[r²SCAN+rVV10] Cu2CdSnSe2S2 [C2], (100) surface: VBM depth below vacuum = 5.08 eV
[r2SCAN meta-GGA] Mn7Ru3 [P2_1]: enthalpy of formation = -0.11 eV/atom
[the study of a defect (r²SCAN+rVV10, against HSE06's band edges)] Hg2MgTe3 [Cc], interstitial Fe: formation energy of the defect with the Fermi level at mid-gap, under growth conditions that favour it = 1.35 eV, formation energy of the interstitial with the Fermi level at midgap, referenced to the pure element = 1.35 eV
[r²SCAN+rVV10] BaSrCeBiO6 [P-1], (1-12) surface (remark: perhaps lowered by a distortion): surface energy = 0.76 J/m2
[r2SCAN meta-GGA] NaO2Tb [R-3m], (0001) slab: surface energy = 0.88 J/m2
[r²SCAN+rVV10] B2BaO7Sb2 [P6_3/m]: bulk modulus = 55 GPa
[r2SCAN meta-GGA] Mo2NiP [P2_1/m], (012) slab, nonmagnetic calculation: surface energy = 1.78 J/m2
[r2SCAN meta-GGA] zirconium silicon selenide [P4/nmm]: V/N = 18.8 Å3/atom; vs experimental value: volume = 18.30 Å³/atom (diffraction)
[r2SCAN meta-GGA] AlAu3Pd4 [C2/m]: enthalpy of formation = -0.34 eV/atom
[r2SCAN meta-GGA] AuCdSb [F-43m]: enthalpy of formation = -0.13 eV/atom
[r2SCAN meta-GGA] AgBO4Zn2 [Pmn2_1]: calculated energy band gap = 1.26 eV
[GGA-PBEsol] CaCd4Te5 [P3m1], (11-20) slab: VBM depth below vacuum = 5.23 eV
[r²SCAN+rVV10] Cd4MnSeTe4 [I-4]: magnetic moment = 0.00 μB/atom
[r2SCAN meta-GGA] SrAu2O4 [I41/a] (remark: without LO-TO splitting): highest Γ-point phonon frequency = 624 cm⁻¹
[r2SCAN meta-GGA] Mg4ZnSe5 [Cmc21]: shear modulus of elasticity = 19 GPa, Young's modulus = 51 GPa
[r2SCAN meta-GGA] wurtzite-derived zinc antimony nitride: bulk modulus = 148 GPa